First-principles data

Within r2SCAN, Sr2Bi2O2Se3 (C2/m) (+1.5% biaxial strain in the (001) plane) (remark: doubtful) is found to have an average electron effective mass of 0.34 m0.
Within DSH, Sr2ZrSnO6 (C2/m, monoclinic) (on the lattice of Sr2ZrTiO6) is found to have a computed band gap of 7.7 eV.
Within vdW-DF-cx, Pt3Si4 (C2/m, monoclinic) is found to have an electronic density of states near the Fermi level (within about 0.2 eV) of 0.341 states/eV per atom.
C16H6S6 (C2/c, monoclinic) (at 1.5 GPa) was studied in HSE06+D3(BJ), where its computed band gap equals 2.0 eV.
orthorhombic tridymite (SiO2) (C2221) (+1% uniaxial strain along [100]) was studied in HSE06, where its computed minimum direct band gap equals 7.379 eV. Experimentally, unstrained SiO2 (P42/mnm) has an optical gap of 8.75 eV (single crystal, 290 K, optical absorption threshold).
VFeRhPt (Pmmm, orthorhombic) was studied in LDA (remark: doubtful), where its net magnetic moment μ equals 0.4 Bohr magnetons per atom.
Within r2SCAN, NbCu2 (Fd-3m, cubic) is found to have an electronic density of states near the Fermi level (within about 0.2 eV) of 0.765 states/eV per atom, a spin polarization P close to the Fermi level of -16.13 %, a Hill-averaged shear modulus GH of 72.86 GPa, an E_Hill of 192.2 GPa, a second-order elastic constant C11 of 282.1 GPa and a second-order elastic constant C12 of 124.3 GPa.
AlBAs2 (R3m, rhombohedral) was studied in r2SCAN, where its mean atomic volume equals 18 Å³ per atom.
Within r2SCAN, ordered Mg0.2Zn0.8O (Immm, orthorhombic) (-1% biaxial strain in the (001) plane) is found to have a mh* (harmonic average over directions) of 1.022 m0, an energy difference ΔE with respect to the unstrained lattice of 2.120 meV atom⁻¹ and a ⟨σ∥⟩ (tension positive) of -3.510 GPa.
In6TeSe2S3 (P3m1, trigonal) (-3% uniaxial strain along [11-20], other dimensions held) was studied in rev-vdW-DF2, where its energy difference ΔE with respect to the unstrained lattice equals 5.737 meV atom⁻¹ and its uniaxial tensile stress (negative in compression) equals -2.111 GPa.
Within HSE06+D3, C4Cl3CoO4Pb (R3, rhombohedral) is found to have a mass density of 2.899 g/cm^3, an avg. NN distance rNN of 1.585 Å, a lattice constant a of 10.10 Å, a unit-cell parameter c of 9.420 Å and a mean distance between the lead site and the 4 closest atoms of 2.471 Å.
Within LDA, BaVS3 (Pm-3m) (at 4 GPa) is found to have a computed band gap of 0.0 eV.
Within MACE-MPA-0 (machine-learned potential), MnIr2In4 (R-3m, rhombohedral) (remark: not the ground state) is found to have a mean atomic volume of 19 Å³ per atom.
Mn2Pd3Ag4Au2 (C2/m, monoclinic) (spins alternating (001) planes) was studied in HSE06, where its computed band gap equals 0.0 eV.
ordered Hf1.5Ti0.5Cu3 (Amm2, orthorhombic) was studied in LDA, where its electronic density of states near the Fermi level (within about 0.2 eV) equals 0.903 states/eV per atom and its maximum atom-resolved spin moment equals 0.001 μB.
Within PBEsol, wolframite NiWO4 (-1% biaxial strain in the (010) plane) is found to have an absorption edge at α = 10 μm⁻¹ of 2.242 eV, a reflectance R at λ = 589 nm of 29.29 %, a refractive index n (λ = 589 nm) of 3.309, a k (589 nm) of 0.390, a refractive index n (λ = 193 nm) of 1.781 and a k (193 nm) of 1.165.
Within DD-RSH-CAM, Ca4BiSe2Cl (I4/mmm) is found to have a computed band gap of 2.2 eV.
MgHfZn (P4/nmm) was studied in HSE06, where its mean atomic volume equals 20 Å³ per atom.
Within MACE-MPA-0 (machine-learned potential), Hf2Ti2Cr3N7 (R3m) (remark: without LO-TO splitting) is found to have a highest Γ-point phonon frequency of 480 cm^-1.
Within PBEsol, HfTi2PdNi3P4 (Pm) is found to have a mean atomic volume of 14 Å³ per atom.
Within rVV10, Sr4PdCuZn2 (P-6m2, hexagonal) (remark: without LO-TO splitting) is found to have a highest Γ-point phonon frequency of 187 cm^-1.
Within optB88-vdW, Ir2PtNi (Pmm2, orthorhombic) (remark: doubtful: it includes the strain energy of another functional's geometry) is found to have a structural energy difference relative to the I-4m2 form of -2.85 meV atom⁻¹.
Within vdW-DF2, ordered Hg0.6Zn0.4Se (Cm, monoclinic) (+3% uniaxial strain along [100]) is found to have an energy difference ΔE with respect to the unstrained lattice of 3.987 meV atom⁻¹ and a uniaxial tensile stress (negative in compression) of 1.435 GPa.
Within SevenNet-l3i5 (machine-learned potential), CsAg3F6 (Cmmm, orthorhombic) is found to have a mean atomic volume of 19 Å³ per atom.